First-principles data

* pyrite-type zinc disulfide: HSE06 volume 18 Å³/atom
* post-perovskite calcium iridate: PBEsol volume 11 Å³/atom [experiment: volume 11.31 Å³/atom (205 K, diffraction)]
* yttrium nickel borocarbide (space group No. 139): PBEsol volume 11 Å³/atom
* phase II cesium nitrate: r2SCAN volume 18 Å³/atom [experiment: volume 17.70 Å³/atom (diffraction)]